Calculated properties

formula & space group & system & theory & V/N [Å³ per atom] & experiment \\
\hline
Y2Rh3Si & #166 & - & PET-OMat-S (machine-learned potential) & 17.5 & - \\
TiNBr & R-3m & - & rVV10 & 16.6 & TiNBr (Pmmn): volume 18.26 Å³/atom (diffraction) \\
NiRhCu8 & #10 & - & AM05 & 11.5 & - \\
TiCoSi & #189 & - & HISS & 12.3 & - \\
Mg3Pb4S7 & #166 & - & DFT-PBEsol & 22.1 & - \\
ICl3 (iodine trichloride) & #2 & 6 GPa & rVV10 & 24.2 & ICl3 (P-1) at ambient pressure: volume 29.24 Å³/atom (123 K, diffraction) \\
Mg3GaN & Pm-3m & - & DFT-HSE06 & 15.6 & - \\
Cs2LiAlF6 & P-3m1 & - & optB88-vdW & 16.3 & - \\